## monoclinic Sr2Ni2Ru2Si3Ge [C2], +1.5% biaxial strain in the (001) plane
HSE06 results
volume: 18.0 Å³ per atom

## tetragonal YSc3Cu4 [P4/mmm], on the lattice of YSc3Pd4
MS-B86bl results
density of states within about 0.2 eV of the Fermi level: 0.618 states/eV per atom

## CsTl2I3 [P-3m1]
PET-OMAD-S (machine-learned potential) results
lowest optical phonon at the zone centre (negative if imaginary): 29.47 cm⁻¹

## ZnSe [P63/mmc]
r²SCAN results
volume: 19.0 Å³ per atom
measured: ZnSe (F-43m): volume 22.76 Å³/atom (diffraction)

## Cu2CdSnS2Se2 [C2]
PBEsol results
bulk modulus: 68 GPa

## tetragonal Li3BiS4 [I-42m]
PBEsol results
formation energy: -0.73 eV per atom

## chalcopyrite CuBSe2 [I-42d]
LDA results
volume: 16.1 Å³ per atom

## monoclinic Hf2SnBiSb2 [Cm]
HSE03 results
computed band gap: 0.00 eV

## Ca2AlC4 [I4/mmm]
RPA@r²SCAN results
formation energy: 1.24 eV per atom

## rhombohedral FrLuSe2 [R-3m], +1.6% biaxial strain in the (10-10) plane, other dimensions held
r²SCAN results
mean distance to the nearest neighbour: 3.062 Å
shortest distance from Lu to its first shell of neighbours: 2.853 Å
longest distance from Lu to its first shell of neighbours: 2.873 Å

## trigonal BaCa2P2 [P-3m1], +3% uniaxial strain along [11-20]
r²SCAN results
mean transverse strain: -0.927 %

## 2H-ScCuO2 [P63/mmc], -3% uniaxial strain along [1-100]
r²SCAN+D3(BJ)-ATM results
energy relative to the unstrained cell: 6.834 meV/atom
uniaxial stress, positive in tension: -5.765 GPa

## trigonal KInSe2 [P-3m1]
r²SCAN results
density: 4.724 g/cm³
mean distance to the nearest neighbour: 2.919 Å
lattice constant a: 4.056 Å
lattice constant c: 7.694 Å
mean distance from the In site to its 6 nearest neighbours: 2.792 Å

## CaCd3Zn [I4mm]
HSE06 results
remark: doubtful: it includes the strain energy of another functional's geometry
formation energy: -0.19 eV per atom

## tetragonal GaBN2 [P-4m2]
PET-OMAD-S (machine-learned potential) results
volume: 8.4 Å³ per atom

## V2Mn [I4/mmm], -1% biaxial strain in the (110) plane
r²SCAN results
density of states within about 0.2 eV of the Fermi level: 0.463 states/eV per atom
mean Fermi velocity: 5.214 10⁵ m/s
energy relative to the unstrained cell: 2.805 meV/atom
mean in-plane stress, positive in tension: -3.863 GPa